Calculated properties

NaCaCrF6 [P312] was studied in r²SCAN+U, where its E_form equals -3.46 eV per atom.
Ba3Y4O9 [R32, No. 155] was studied in DFT-PBE, where its magnetic moment equals 0.00 Bohr magnetons per atom.
YPtGa2 [P6_3/mmc, No. 194] was studied in DFT (r2SCAN), where its volume per atom equals 18.9 Å³ per atom.
K2BeS2 [Ibam] was studied in hybrid DFT (HSE06), where its volume per atom equals 23.7 Å³ per atom.
Within HSEsol, CsNbBr3Cl3 [R3m, No. 160] is found to have a calculated minimum direct energy gap of 2.65 eV, a ρ_calc of 3.27 g/cm³ and a decomposition energy (negative if stable) of 8 meV atom⁻¹.
Within DFT (r2SCAN), YAsO3 [Pnma, No. 62] is found to have a calculated energy band gap of 2.98 eV.
Within r²SCAN+U, LiV4O5 [P-1] is found to have a volume per atom of 9.5 Å³ per atom.
Li2CoSiO4 (lithium cobalt silicate) [I-4, No. 82] was studied in r²SCAN+U, where its magnetic moment equals 0.00 Bohr magnetons per atom.
Within DFT (r2SCAN), K3Sb7 [P6_3mc, No. 186] is found to have an E_form of -0.33 eV per atom.
Within r²SCAN+U, Li2FeSiO4 (lithium iron silicate) [P2_1/c, No. 14] is found to have a magnetic moment of 0.00 Bohr magnetons per atom.
Within vdW-DF-cx, ScRhO3 [R3c, No. 161] is found to have a volume per atom of 11.0 Å³ per atom.
Within r²SCAN+D3, Bi2Se2ICl [P21/m] is found to have a ρ_calc of 6.51 g/cm³.
BiSbTe2Se [R3m] was studied in hybrid DFT (HSE06), where its calculated energy band gap equals 0.58 eV.
Within a fit to the RPA's screening (on r²SCAN's bands), NaLiAl2Te4 [I-4, No. 82] is found to have a range-separation parameter of 1.10 Å⁻¹.
Zn(OH)F (zinc hydroxyfluoride) [P3m1, No. 156] (compare: structure) was studied in RPBE, where its RPBE equilibrium volume equals 11.43 Å³ per atom and its RPBE formation energy equals -1.499 eV per atom. As measured, Zn(OH)F (Pnma) has a volume of 9.38 Å³/atom (diffraction).
Heusler Co2TiSi was studied in DFT (r2SCAN), where its G equals 117 GPa and its Young modulus equals 298 GPa.